DFT results

NiSn3P4O16 (Pm) by r2SCAN+U → volume 13 Å3/atom
C16H10BrF3N2O (P-1) by r2SCAN+rVV10 → volume 11 Å3/atom
La2Sc2In2O (I4/mmm) by DFT (r2SCAN) → volume 25 Å3/atom
C22H14N4O4 (P-1) by r2SCAN+rVV10 → volume 10 Å3/atom [experiment: volume = 10.57 Å³/atom (133 K, diffraction)]
In2Ag4MgLa (R-3m) by DFT (r2SCAN) → volume 22 Å3/atom
BiAgNaCl5 (C2/c) by r2SCAN+rVV10 → volume 27 Å3/atom
Zn2Au5Pd (Pbam) by DFT (r2SCAN) → volume 16 Å3/atom
HfSc2Rb2Te6 (C2/m) by r2SCAN+rVV10 → volume 36 Å3/atom
TaTiBa2S6 (R-3m) by DFT (r2SCAN) → volume 23 Å3/atom
Sn2AcRbBr8 (P-1) by r2SCAN+rVV10 → volume 38 Å3/atom
Sc2Fe3Co (R-3m) by DFT (r2SCAN) → volume 14 Å3/atom
Ti2BrCl3 (Pmn21) by r2SCAN+U+rVV10 → volume 24 Å3/atom